Computed values

- trigonal LaLuO2S (No. 156), (0001) biaxial strain, ε = -0.75%: PBE V/N 21.8 A^3/atom
- hexagonal MoSeTe (No. 187), (0001) biaxial strain, ε = -1%: LDA V/N 21.1 A^3/atom
- orthorhombic Ga2N5Sc2Y (No. 44): PET-MAD-S 1.6+D3(BJ) (machine-learned potential) E_f -1.33 eV atom⁻¹
- monoclinic Co2NiRuSi8 (No. 10), (100) biaxial strain, ε = -2.4%: PBE V/N 13.3 A^3/atom
- quartz (silicon dioxide) (No. 154): AM05 V/N 13.4 A^3/atom [expt.: volume = 12.58 Å³/atom (diffraction)]
- hexagonal ordered In0.5Ga0.5Se0.5Te0.5 (No. 187), (0001) biaxial strain, ε = -0.5%: PET-OMat-S+D3(BJ) (machine-learned potential) (remark: without LO-TO splitting) highest-frequency Γ mode without LO–TO splitting 273 cm⁻¹
- rhombohedral ordered K0.5Li0.5TaO3 (No. 146), +1% [0001] uniaxial strain: PBEsol total energy per atom referenced to zero strain 0.671 meV atom⁻¹, stress along the uniaxial loading direction (positive for tension) 2.024 GPa
- Fe2S3O12 (R-3), -2% biaxial strain in the (0001) plane: MACE-MPA-0 (machine-learned potential) total energy per atom referenced to zero strain 2.460 meV atom⁻¹, direction-averaged in-plane stress σip (positive for tension) -1.434 GPa
- GeSi2 (C2/m): LDA V/N 20.2 A^3/atom
- rhombohedral Al4As7Ga3 (No. 160), R3m ordering, 14% unlike pairs: r2SCAN+rVV10 calculated VBM–CBM gap 1.21 eV
- MoAl5 (P6322): PBE elastic stiffness c33 270.9 GPa, elastic stiffness c44 102.2 GPa
- monoclinic CoGe4NiPt2 (No. 6), -1.6% [100] uniaxial strain: LAK density of states within about 0.2 eV of the Fermi energy 0.362 states/eV per atom
- Zr5SiN8 (I-4): PBE mass density 5.201 g/cc, mean NN distance 1.938 angstrom, a-axis length 7.505 angstrom, c 6.760 angstrom, average nearest-neighbor distance at the 4-coordinate Zr site 2.121 angstrom
- orthorhombic AsCaIMg (No. 25), (001) biaxial strain, ε = +1.5%: LDA V/N 34.9 A^3/atom
- Ag6STeCl2 (C2): HSE06@PBE calculated VBM–CBM gap 1.41 eV
- trigonal S7SeVW3 (No. 156), (0001) biaxial strain, ε = -1%: PBE+D3(BJ) lattice strain Δd/d0 of the (0001) planes 0.343 %